Lu2CrF8 in #65
functional: r2SCAN+U
largest atomic moment: 2.98 μB
magnetisation: 0.00 T
lead of parallel spins over the best other order: -10 meV per magnetic atom

NaMn2AsS in #109
functional: r²SCAN
lead of the best altermagnetic order over the best other: 0.5 meV per magnetic atom
mean altermagnetic splitting: 0.337 eV
largest altermagnetic splitting: 0.77 eV

Ag2HgI4 in I-4
functional: r²SCAN
electronic permittivity by r2SCAN: 5.23

orthorhombic silver indium selenide
functional: HSE
theoretical least direct gap: 1.05 eV
measured: AgInSe2 (I-42d): band gap = 1.2 eV (powder, optical band gap)

Cr2VSbO8 in #44
functional: GGA-PBE
theoretical band gap: 0.18 eV

Lu2Y2Hf3O12 in #2
functional: GGA-PBE
energy of formation: -3.53 eV/atom

UTa4Si3 in C2/m
functional: GGA-PBE
volume: 16.9 Å³/atom

Ba2Ti2Nb3O9 in P4/mmm
functional: r²SCAN
density: 6.37 g/cm³
energy above competing phases: 10 meV/atom
cohesive energy: 6.61 eV/atom
states at Fermi level: 0.28 per eV per atom

Nb3Mo4N5 in P-6m2
functional: r²SCAN
bulk modulus: 325 GPa

K2PtBr4 in P4/mmm, compare: mixture
functional: PBEsol against the same mixture
energy in PBEsol above the mixture of its competing phases: 31 meV per atom

lanthanum niobate (LaNbO4) in #88
functional: r2SCAN+rVV10
density: 5.85 g/cm³
energy above competing phases: -81 meV/atom
cohesive energy: 7.20 eV/atom
measured: LaNbO4 (monoclinic, C2/c): density = 5.906 g/cm³ (powder, X-ray density, XRD unit cell)

AgHg2AuO4 in #2
functional: vdW-DF3-opt2
energy of formation: -0.31 eV/atom

Sr2MgS3 in #164
functional: HSE
theoretical least direct gap: 4.14 eV

KPdCrF6 in #216
functional: r2SCAN+U+rVV10
largest atomic moment: 2.47 μB
magnetisation: 0.44 T
lead of parallel spins over the best other order: 24 meV per magnetic atom

calcite-type gallium borate
functional: DD-r2SCANH with spin-orbit coupling
excess of the least direct gap over the band gap by DD-r2SCANH: 0.00 eV

ZrTi3Sb4 in #164
functional: r²SCAN
volume: 22.9 Å³/atom